{"compound": "anti-CdI2-type disilver monofluoride", "method": "DFT-PBEsol", "mean atomic volume [Å³/atom]": 14.4, "lab value": "volume = 14.56 Å³/atom (diffraction)"}
{"compound": "Y3Ga4N7", "space_group": "C2/m, monoclinic", "method": "PET-OMat-S (machine-learned potential)", "heat of formation [eV per atom]": -0.73}
{"compound": "W2MoGe3Si3", "space_group": "I4mm", "system": "-2% biaxial strain in the (001) plane", "method": "DFT-r2SCAN", "a [Å]": 3.201, "lattice constant c [Å]": 24.22, "crystallographic density Dx [g/cm^3]": 10.24, "average nearest-neighbor distance [Å]": 2.612, "minimum distance from W to its nearest neighbors [Å]": 2.602, "distance from tungsten to the furthest atom in its first coordination sphere [Å]": 2.842}
{"compound": "ordered MoS0.5Se1.5", "system": "nanosheet, -1.5% uniaxial strain along the shortest lattice vector", "method": "vdW-DF-cx", "remark": "doubtful", "electron affinity (EA) [eV]": 3.78}
{"compound": "InGaAlN3", "space_group": "Cm, monoclinic", "method": "PET-MAD-S 1.6 (machine-learned potential)", "remark": "without LO-TO splitting", "highest phonon wavenumber at q = 0 (without LO–TO splitting) [cm-1]": 708}
{"compound": "InGa4BN6", "space_group": "Cm, monoclinic", "method": "PET-OMAD-S (machine-learned potential)", "heat of formation [eV per atom]": -0.43}
{"compound": "YGaN2", "space_group": "R-3m", "method": "DFT-PBEsol", "wavenumber of the lowest-lying optical phonon at the Brillouin zone centre (negative if imaginary) [cm-1]": 91.58}
{"compound": "orthorhombic gadolinium scandium oxide", "system": "biaxial ε∥ = -1.5%, (001) plane", "method": "DFT-PBE", "magnetic moment [Bohr magnetons per atom]": 1.40}
{"compound": "Ba2SrPbHf4O12", "space_group": "I4/mmm, tetragonal", "system": "-2.4% axial strain in the [100] direction", "method": "DFT-r2SCAN", "lattice constant c [Å]": 16.61, "crystallographic density Dx [g/cm^3]": 8.743, "average nearest-neighbor distance [Å]": 2.218, "minimum distance from Ba to its nearest neighbors [Å]": 2.856, "distance from barium to the furthest atom in its first coordination sphere [Å]": 2.953, "mean transverse normal strain [%]": 0.655}
{"compound": "ordered Sc0.5Ga0.5N", "space_group": "P3m1, trigonal", "system": "constrained to the InGaN2 lattice", "method": "DFT-PBEsol", "average electron effective mass [m_0]": 0.21}
{"compound": "TaWRu2", "space_group": "Pmmm, orthorhombic", "system": "at 15 GPa", "method": "PET-OMat-S (machine-learned potential)", "mean atomic volume [Å³/atom]": 14.8}
{"compound": "zinc-blende Si0.5Ge0.5", "method": "DFT-PBE", "Voigt–Reuss–Hill shear modulus [GPa]": 55.36, "E_VRH [GPa]": 133.2, "relative total energy (Pmm2 phase taken as zero) [meV atom⁻¹]": 4.89}
{"compound": "ScSbSe2Te", "system": "nanosheet", "method": "DFT-PBE", "a [Å]": 4.049, "average nearest-neighbor distance [Å]": 2.824, "thickness t measured between outermost atomic centres [Å]": 6.768}
{"compound": "SnHgSe2", "space_group": "Cm, monoclinic", "system": "biaxial ε∥ = -0.5%, (001) plane", "method": "PBE+D3(BJ)", "mean atomic volume [Å³/atom]": 26.3}
{"compound": "WReS3Se", "space_group": "P3m1, trigonal", "method": "DFT (LDA)", "magnetic moment [Bohr magnetons per atom]": 0.00}
{"compound": "ordered CdS0.75Te0.25", "space_group": "P3m1, trigonal", "method": "MACE-MPA-0 (machine-learned potential)", "Voigt–Reuss–Hill shear modulus [GPa]": 13.13, "E_VRH [GPa]": 35.76, "single-crystal elastic constant C11 [GPa]": 59.92, "single-crystal elastic constant C12 [GPa]": 35.94, "single-crystal elastic constant C13 [GPa]": 31.28, "single-crystal elastic constant C33 [GPa]": 72.67}